According to rSCAN, orthorhombic ZrTiNi₂Pd₂ [Cmmm] (1/1 superlattice) has a calculated band gap of 0.00 eV.
At the r2SCAN level, rhombohedral KGdS₂ [R3̄m] shows a calculated band gap of 2.34 eV. As measured, KGdS2 (R-3m) has a band gap of 3.76 eV (doped, band edge in photoluminescence excitation).
According to r2SCAN, monoclinic MnAlB [C2/m] (remark: doubtful: the gap is so narrow that the bands may be crossed or inverted) has a calculated band gap of 0.09 eV.
At the HISS level, InBAl4P2Sb4 [Pmm2] (1 + 1 superlattice) shows a calculated band gap of 0.55 eV.